First-principles data

ordered In0.5Ga0.5As0.25P0.75 (R3m); SevenNet-0 (machine-learned potential); lowest q = 0 optical phonon frequency ν_opt (minus sign if imaginary) 20.12 cm⁻¹
BrKO2Se (P21/m); PBEsol; lowest q = 0 optical phonon frequency ν_opt (minus sign if imaginary) 12.33 cm⁻¹; direction-averaged optical dielectric constant 4.708; long-wavelength index of refraction (isotropic average) 2.170
monoclinic HfO2, +2.25% shear strain between [001] and [010]; PBEsol; lowest q = 0 optical phonon frequency ν_opt (minus sign if imaginary) 114.3 cm⁻¹; direction-averaged optical dielectric constant 4.949; long-wavelength index of refraction (isotropic average) 2.224 [observed: HfO2 (monoclinic, P21/c): refractive index 2.01 (film, at 550 nm, spectroscopic ellipsometry); unstrained HfO2 (phase not stated): electronic permittivity 4 (from refractive index squared)]
Ba3SrTa2O9 (P-3m1); r²SCAN; lowest q = 0 optical phonon frequency ν_opt (minus sign if imaginary) -89.30 cm⁻¹
F2Sr2Te2Zn (P-4m2); WC; lowest q = 0 optical phonon frequency ν_opt (minus sign if imaginary) 61.15 cm⁻¹
AgScSi (P-6m2); HSE06; lowest q = 0 optical phonon frequency ν_opt (minus sign if imaginary) 127.6 cm⁻¹
In3Ru (P42/mnm), +1.2% shear strain between [001] and [110]; r²SCAN; lowest q = 0 optical phonon frequency ν_opt (minus sign if imaginary) 48.22 cm⁻¹
AsCdSeY (R3m); LDA; lowest q = 0 optical phonon frequency ν_opt (minus sign if imaginary) 23.08 cm⁻¹
CsF6Li4Rb (Cmmm); PET-MAD-S 1.6 (machine-learned potential); lowest q = 0 optical phonon frequency ν_opt (minus sign if imaginary) 66.23 cm⁻¹
AgCuIn2Se4 (I-4), +3% shear strain between [001] and [100]; PBEsol; lowest q = 0 optical phonon frequency ν_opt (minus sign if imaginary) 39.44 cm⁻¹
ordered Hf1.5Zr0.5Sn (P-4m2), -1.5% biaxial strain in the (001) plane; PET-OMat-S (machine-learned potential); lowest q = 0 optical phonon frequency ν_opt (minus sign if imaginary) 63.62 cm⁻¹
NbO4Sc (F-43m), on the lattice of AlNbO4; r²SCAN; lowest q = 0 optical phonon frequency ν_opt (minus sign if imaginary) -265.2 cm⁻¹; direction-averaged optical dielectric constant 2.462; long-wavelength index of refraction (isotropic average) 1.569; linear birefringence (e-ray index minus o-ray index) 0.000
CaLaPdZn2 (Imm2), +2.4% biaxial strain in the (100) plane, other dimensions held; SevenNet-l3i5 (machine-learned potential); lowest q = 0 optical phonon frequency ν_opt (minus sign if imaginary) 50.98 cm⁻¹
ordered In0.25Ga0.75Te0.75Se0.25 (P3m1); PET-OMat-S+D3(BJ) (machine-learned potential); lowest q = 0 optical phonon frequency ν_opt (minus sign if imaginary) 19.46 cm⁻¹
Cu4ZrS4 (I-42m), +1.6% biaxial strain in the (110) plane; r²SCAN; lowest q = 0 optical phonon frequency ν_opt (minus sign if imaginary) 52.81 cm⁻¹; direction-averaged optical dielectric constant 7.969; long-wavelength index of refraction (isotropic average) 2.823
AuLa2Rh3 (R-3m); MACE-MPA-0 (machine-learned potential); lowest q = 0 optical phonon frequency ν_opt (minus sign if imaginary) 48.56 cm⁻¹